First-principles data

crystal	space group	case	theory	remark	calculated E_gap [eV]	experiment
Te2As2S	-	sheet, two layers, parallel, Te over As	HSE06+D3	-	1.2	-
CdHgZn4Se2Te4	C222	1 + 1 superlattice	optB88-vdW	doubtful: the k-points may have missed a band edge, or a crossing of bands	0.2	-
Ta₄ReWMnCr	Pmm2	3 + 3 superlattice	hybrid DFT (HSE06)	-	0.0	-
zircon lutetium orthovanadate	-	-	SCAN+rVV10	-	3.3	band gap = 3.87 eV (luminescence excitation spectra)
Nb₂Se₃	P2₁/m	-	r²SCAN+D3(BJ)	-	0.0	band gap = 0 eV (a metal, no gap)
TiV3	P4/nmm	-	r²SCAN+D3(BJ)	-	0.0	-
CrFeGe₂	Fm-3m	-	MS-PBEl	doubtful	0.0	-
Sc₃CuPt	P2/m	1 + 1 superlattice	DFT (r2SCAN)	-	0.0	-